At the r2SCAN+rVV10 level, TlI-type stannous sulfide shows a mean atomic volume of 23.9 Å^3/atom. Experiment gives SnS (Pnma) a volume of 24.19 Å³/atom (diffraction). According to HSE06 hybrid DFT, B1 Cd1 H5 [C2/c] (-1% biaxial strain in the (001) plane) has an effective mass of electrons of 0.60 m0. At the DFT (PBEsol) level, C3 Pb5 Si4 [Pm] shows a mean density of states in a window of roughly ±0.4 eV centred on EF of 0.277 states/eV per atom. At the r2SCAN meta-GGA level, the hafnium indium telluride HfInTe₂ [R3̄m] shows a mean atomic volume of 33.7 Å^3/atom. According to HSE06 hybrid DFT, the Fe-Al compound Fe₅Al [C2/m] (spins ferromagnetic) has a magnetization M of 2.27 μB per atom. According to DFT (PBEsol), the Rh-Ni-Ga compound Rh₃NiGa₂ [P3̄m1] has a magnetization M of 0.14 μB per atom. According to r2SCAN meta-GGA, α-Sr2VO4 [I4/mmm] (-1% biaxial strain in the (100) plane) has a magnetization M of 0.14 μB per atom. According to PBEsol+SOC, iron(IV) fluoride [I4̄2m] has a maximum atom-resolved spin moment of 3.099 μB and a magnitude of the largest atomic orbital magnetic moment of 0.014 μB. At the WC level, the V-Pt compound VPt₃ [P6₃/mmc] (no spin) (remark: doubtful: it includes the strain energy of another functional's geometry) shows a relative energy vs. FM start of 14.19 meV per V atom. According to r2SCAN+SOC, the zirconium titanium tin germanide Zr₃Ti₃Sn₂Ge [P6̄2m] has a mean density of states in a window of roughly ±0.2 eV centred on EF of 0.516 states/eV per atom. At the DFT (PBEsol) level, the barium osmium cobalt oxide Ba₂OsCoO₆ [Fm3̄m] (remark: not the ground state) shows a density ρ of 8.128 g/cm³, a ⟨dNN⟩ of 2.128 angstrom, a lattice parameter a of 7.971 angstrom and an avg. NN distance at the Os site (6 neighbors) of 1.942 angstrom. According to PET-OMAD-S (machine-learned potential), In3Al5N7P [P3m1] has a B0 of 148 GPa.